Calculated properties

1. Al5P3As2 (space group I-4m2): PET-OMAD-S+D3(BJ) (machine-learned potential) ΔE_f -0.45 eV/atom
2. cubic Ni2HgGe (space group #225): MACE-MPA-0 (machine-learned potential) lowest optical-branch frequency at the BZ center (negative for an imaginary mode) 101.8 cm-1
3. monoclinic Ba2Sc4HfZrO12 (space group #6): MACE-MPA-0 (machine-learned potential) ΔE_f -3.41 eV/atom
4. hexagonal LaPt2Zn (space group #194): GGA-PBEsol (remark: doubtful: the average over energy may be far from the value at the Fermi level itself, and can even change the other way) average DOS within approximately ±0.4 eV of the Fermi level 0.457 states/eV per atom
5. trigonal ordered GaP0.25As0.75 (space group #156): GFN1-xTB (tight binding) volume per atom 23.6 Å³/atom
6. tetragonal CaCoO2 (space group #123), uniaxial strain ∥ [100]: +1%: GGA-PBEsol volume per atom 11.3 Å³/atom
7. EuSrHfZrO6 (space group F-43m): GGA-PBE total magnetic moment per atom 0.70 μ_B/atom
8. tetragonal lanthanum niobate, shear strain of +3% between the [110] and [001] directions: GGA-PBE (remark: doubtful) electron band mass 3.13 m₀
9. CaMnTe2 (space group C2/m): DFT-LDA max. atomic spin moment m_s 4.644 μB
10. trigonal ZrSnSe4 (space group #164): vdW-DF-C09 Voigt–Reuss–Hill shear modulus 25.11 GPa, Young's modulus (Voigt–Reuss–Hill average) 62.93 GPa, C11 115.3 GPa, C12 28.69 GPa, C13 17.62 GPa, C33 53.57 GPa
11. rhombohedral ScBi2SbTe6 (space group #160), +2.4% (0001) biaxial strain, out-of-plane dimension fixed: PBE+D3(BJ) direction-averaged hole mass m_h (harmonic mean) 0.181 m₀, E_strain 9.953 meV atom⁻¹, mean in-plane stress (negative in compression) 1.993 GPa
12. WO3 (space group Pm-3m), -1% biaxial strain in the (110) plane: DFT-LDA volume per atom 13.2 Å³/atom; vs observed: unstrained WO3 (P21/c): volume = 13.24 Å³/atom (diffraction)
13. SnSSe, nanosheet, uniaxial ε = +1.2% along the shortest lattice translation: GGA-PBEsol (remark: doubtful) EA 5.48 eV
14. cubic Mg3LaMn4O12 (space group #204): PBE+U total magnetic moment per atom 0.65 μ_B/atom
15. orthorhombic lanthanum dititanate (space group #36), biaxial ε_∥ = +2%, (001) plane: GGA-PBEsol calculated energy band gap 2.59 eV; vs observed: La2Ti2O7 (P21): optical gap = 4.05 eV (from a Tauc plot, at an unstated temperature, by diffuse reflectance, on a powder)
16. trigonal MgCdZn2S4 (space group #156), ordered, space group P3m1, 20% unlike pairs: r²SCAN volume per atom 21.7 Å³/atom
17. Ti2Ni2GeSi3 (space group Pm): GGA-PBEsol average distance from the Ti site to its 12 nearest neighbors 2.764 angstrom
18. orthorhombic yttrium chromite (space group #62): revTPSS (remark: not the ground state; doubtful) electron band mass 1.94 m₀
19. nickel(II) chloride, nanosheet, biaxial in-plane strain ε = -1.2%: GGA-PBEsol ionisation energy 6.25 eV
20. rhombohedral carbon (space group #166), biaxial ε_∥ = -3%, (0001) plane: rev-vdW-DF2 volume per atom 8.4 Å³/atom; vs observed: unstrained C (Fd-3m): volume = 5.67 Å³/atom (diffraction)
21. high cristobalite (silicon dioxide), biaxial ε_∥ = +2%, (110) plane: GW (G0W0 from PBE) calculated minimum direct energy gap 8.270 eV; vs observed: unstrained SiO2 (P42/mnm): optical gap = 8.75 eV (single crystal, 290 K, optical absorption threshold)
22. trigonal MnNbP2 (space group #164): GGA-PBEsol total magnetic moment per atom 0.49 μ_B/atom
23. hexagonal MnZn3 (space group #194): RPBE average DOS within approximately ±0.2 eV of the Fermi level 0.401 states/eV per atom, spin polarization P close to the Fermi level -19.18 %, max. atomic spin moment m_s 3.147 μB; vs observed: MnZn3 (α): ordered moment = 2.5 μB (for Mn, neutron diffraction)
24. orthorhombic RuCo2PdSi8 (space group #47), at p = 12 GPa: PET-OMat-S (machine-learned potential) volume per atom 13.3 Å³/atom
25. CsCl-type LiAg (space group #221): PW91 ΔE_f -0.25 eV/atom
26. tetragonal AgCuTl2S4 (space group #82): GGA-PBEsol ΔE_f -0.21 eV/atom
27. monoclinic WNbCN (space group #6): GGA-PBE volume per atom 11.7 Å³/atom
28. tetragonal Ga2AlAs3 (space group #119): GW (G0W0 from PBE) calculated minimum direct energy gap 1.711 eV
29. trigonal HfTaSnS6 (space group #156), at p = 2 GPa: MS2 average DOS within approximately ±0.2 eV of the Fermi level 0.244 states/eV per atom
30. SrSnO3 (space group Imma), +1.5% biaxial strain in the (001) plane: GGA-PBE lattice constant a 5.865 angstrom, lattice constant b 8.260 angstrom, lattice parameter c 5.765 angstrom, ρ 6.049 g/cm³, mean nearest-neighbour (NN) spacing 2.177 angstrom, shortest Sn–X distance (X in the first shell) 2.087 angstrom; vs observed: unstrained SrSnO3 (orthorhombic, Pnma): density = 6.56 g/cm³ (powder, X-ray density)
31. PbSi3 (space group R3m): MACE-MPA-0 (machine-learned potential) volume per atom 25.1 Å³/atom
32. orthorhombic PdPtSi2 (space group #26): GGA-PBEsol average DOS within approximately ±0.2 eV of the Fermi level 0.253 states/eV per atom